First-principles data

compound & space group & system & experimental value & theory & result \\
\hline
orthorhombic Cs$_2$AuCl & Cmcm, #63 & ε$_{biax}$ = +1.2% in the (001) plane & - & GLLB-SC & computed min. direct gap 2.333 eV \\
monoclinic K$_2$HfCl$_2$I$_4$ & C2/m, #12 & -1.2% uniaxial strain parallel to [001] & - & GW (G₀W₀@r2SCAN) & computed min. direct gap 4.310 eV \\
cubic CaMgSi & F$\bar{4}$3m, #216 & - & CaMgSi (Pnma): band gap 0.26 eV (photoemission) & TASK & computed min. direct gap 1.830 eV \\
tetragonal ordered MgS$_{0.8}$Te$_{0.2}$ & I$\bar{4}$m2, #119 & - & - & HISS & computed min. direct gap 3.228 eV; harmonic mean of the directional hole effective masses 0.580 m_0 \\
monoclinic GaBrI$_2$ & Cm, #8 & in the unit cell of AlBrI$_2$ & - & DFT (LDA) & computed min. direct gap 1.599 eV \\
hexagonal CaAgSb & P6$_3$mc, #186 & - & - & r2SCANh & computed min. direct gap 1.281 eV \\
InGa4PAs4 & R3m & +1.5% biaxial strain in the (0001) plane, other dimensions held & - & DFT (r2SCAN) & computed min. direct gap 0.415 eV \\
orthorhombic CaYAgSSe$_2$ & Cmcm, #63 & - & - & DFT (PBEsol) & computed min. direct gap 1.643 eV \\
Ca2IrH5 & I4mm & - & - & SCAN & computed min. direct gap 0.974 eV \\
orthorhombic Sb$_2$Se$_3$ & Pnma, #62 & ε$_{biax}$ = -3% in the (010) plane, all other strains zero & unstrained Sb2Se3 (orthorhombic, Pnma): smallest direct gap 1.17 eV (298 K) & sX-LDA & computed min. direct gap 1.102 eV \\
rhombohedral ordered Ba$_{0.5}$Ca$_{0.5}$Te & R3m, #160 & - & - & hybrid DFT (HSE06) & computed min. direct gap 2.835 eV \\
CdGaAlSe3Te & P1 & - & - & M06 & computed min. direct gap 2.981 eV \\
Ca2CdP2 & P3m1 & - & Ca2CdP2 (Cmc21): optical gap 1.98 eV (at an unstated temperature, by optical measurements) & r2SCANh & computed min. direct gap 1.683 eV \\
tetragonal Sr$_4$Ti$_3$O$_{10}$ & I4/mmm, #139 & ε$_{biax}$ = +1% in the (001) plane, all other strains zero & - & DFT (r2SCAN) & computed min. direct gap 2.564 eV \\
rocksalt MgS & - & - & - & hybrid DFT (HSE06) & computed min. direct gap 4.863 eV \\
trigonal LiAlTe$_2$ & P$\bar{3}$m1, #164 & - & - & TASK & computed min. direct gap 2.470 eV \\